DFT results

| Formula | Space group | Case | Theory | Volume [Å3/atom] | measured |
|---|---|---|---|---|---|
| GaAl₄Sb₅ | I4̄m2 | - | r2SCAN | 29 | - |
| MgZn₃Cl₈ | C2 | - | r2SCAN | 27 | - |
| aluminum monoxycarbide | P4̄m2 | - | HISS | 11 | - |
| P₂SSe₂ | C2/m | - | r2SCAN+D3(BJ) | 22 | - |
| Al₃PAsSb | P3m1 | under biaxial strain of +0.8% in the (112̄0) plane | PET-OMat-S (machine-learned potential) | 25 | - |
| Zn3S2Te | I-4m2 | +2.4% biaxial strain in the (001) plane | Stillinger-Weber (force field) | 23 | - |
| Cu₃Ni | I4/mmm | - | revTPSS | 11 | - |
| CsCl-type TiRu | - | - | SevenNet-l3i5 (machine-learned potential) | 15 | volume = 14.42 Å³/atom (diffraction) |